First-principles data

| Compound | Space group | System | Method | Remark | Result | experiment |
|---|---|---|---|---|---|---|
| Y3Ag2Al | P4/mmm | zinc substituting for silver, on 1 of 8 sublattice sites | DFT (PBEsol) | - | substitution energy E_sub 0.00 eV | - |
| CaMgAu2 | R-3m | (11-20) surface, 7.0 Å film | HSEsol | - | E_vac − EF 3.15 eV | - |
| In4GaAl2As7 | P1 | neutral aluminum antisite on the arsenic site (site 7 of 7), 28-atom supercell, referenced to the pure elements | DFT-LDA | doubtful: it includes the strain energy of another functional's geometry | formation enthalpy 2.68 eV | - |
| NbVI6 | P-31m | neutral vanadium antisite on the iodine site, 24-atom supercell, referenced to the pure elements | N12 | doubtful: it includes the strain energy of another functional's geometry | formation enthalpy 3.85 eV | - |
| Ti3InAl2 | P4/mmm | Mo substituting for Ti (next to 8 Al and 4 Ti), 1 in 12 | DFT-LDA | - | mean density of states in a window of roughly ±0.4 eV centred on EF 0.816 states/eV per atom | - |
| ordered HgSe0.5Te0.5 | P3m1 | iodine substituting for tellurium (site 1 of 3), on 1 of 9 sublattice sites | hybrid DFT (HSE06) | - | calculated HOMO-LUMO gap 0.000 eV | - |
| Ca4PBr5 | C2/m | germanium substituting for phosphorus, on 1 of 4 sublattice sites | DFT (r2SCAN) | - | substitution energy E_sub 2.81 eV | - |
| BaGa4O7 | C2/c | neutral gallium vacancy (site 2 of 2), 24-atom supercell, referenced to the pure elements | DFT-LDA | doubtful: it includes the strain energy of another functional's geometry | formation enthalpy 10.98 eV | - |
| Na2LiTlCl6 | R3 | neutral sodium antisite on the thallium site, 40 atoms per supercell | DFT-LDA | - | total spin magnetic moment of the cell 2 Bohr magnetons; largest atomic spin magnetic moment 0.492 Bohr magnetons | - |
| Co2NiAgAl4 (100) | Cmmm | film thickness 15.1 Å | BEEF-vdW | - | mean density of states in a window of roughly ±0.2 eV centred on EF 0.511 states/eV per atom | - |
| Sr2Sn2ZnCdSb4 | Cm | - | PET-OMat-S (machine-learned potential) | - | Voigt–Reuss–Hill shear modulus 17.69 GPa; aggregate Young's modulus Y (VRH) 45.28 GPa; maximum phonon frequency at Γ (simulation cell) 137.8 cm⁻¹; energy of mixing ΔE_mix (reference states: SrSnZnSb2 and SrSnCdSb2, both in space group Cmc21) 1.842 meV atom⁻¹; ν_VRH 0.280; speed of sound (longitudinal, polycrystalline) 3.156 km/s | - |
| LaMnNP | P4/nmm | neutral La vacancy, 32-atom cell | PBEsol+DMFT | - | largest screened d-shell local moment in the paramagnetic phase 1.098 Bohr magnetons; largest unscreened (instantaneous) d-shell local moment 2.151 Bohr magnetons | - |
| LaCuCoP2 (100) | I-4m2 | film thickness 3.9 Å | DFT (PBEsol) | - | average nearest-neighbour interatomic distance 2.307 angstrom; extent of the slab's atomic coordinates along the surface normal 4.795 angstrom; shortest nearest-neighbor distance 2.147 angstrom | - |
| Y2ZnO4 | C2/m | Hf substituting for Y (site 2 of 2), 1 in 8 | DFT (PBEsol) | doubtful: two programs disagree under PBEsol | substitution energy E_sub 0.88 eV | - |
| Mg2Pd3As2 (100) | C2/m | film thickness 9.5 Å | hybrid DFT (HSE06) | - | calculated energy gap 0.00 eV | - |
| ZrPt5Zn4 (110) | P4/mmm | film thickness 8.2 Å | DFT (PBEsol) | - | calculated energy gap 0.00 eV | - |
| Pb3SnSe4 | P4/mmm | (110) surface, 15.1 Å film | SCAN | - | valence band maximum below the vacuum level 4.29 eV | - |
| orthorhombic Sb2S3 | - | cobalt substituting for antimony (5-fold site), on 1 of 16 sublattice sites | r2SCAN50 | - | calculated max. energy gap near EF 3.699 eV; calculated HOMO-LUMO gap 3.699 eV | undoped Sb2S3 (orthorhombic stibnite, Pnma): band gap = 1.7 eV (single crystal, optical absorption) |
| GeSi2 | P21/m | (100) surface, 11.0 Å film, hydrogen-capped | HISS | - | calculated energy gap 2.15 eV | - |
| NaLiSeO4 (100) | I-4 | film thickness 10.5 Å | hybrid DFT (HSE06) | - | valence band maximum below the vacuum level 8.69 eV | - |
| Pd4Au3Sn (100) | I4/mmm | film thickness 8.4 Å | hybrid DFT (HSE06) | doubtful: it includes the strain energy of another functional's geometry | E_surf 1.15 J m-2 | - |
| SrCuSb | P63/mmc | lutetium substituting for strontium, 25% Lu doping | LDA (VWN) | - | mean density of states in a window of roughly ±0.4 eV centred on EF 0.357 states/eV per atom | - |
| NaSO2Br (010) | P21/m | film thickness 11.0 Å | DFT (PBEsol) | - | valence band maximum below the vacuum level 6.21 eV | - |
| Hf2Pt9Ga | P4/mmm | neutral gallium antisite on the platinum site (site 2 of 4), 24-atom supercell, referenced to the pure elements | hybrid DFT (HSE06) | doubtful: it includes the strain energy of another functional's geometry | formation enthalpy 1.01 eV | - |